Simulation summary

α-iodic acid; HSE06; calculated band-gap energy: 4.5 eV
byströmite (magnesium antimonate); HSE06; calculated band-gap energy: 3.3 eV [observed: band gap = 4.05 eV (powder, UV-vis diffuse reflectance)]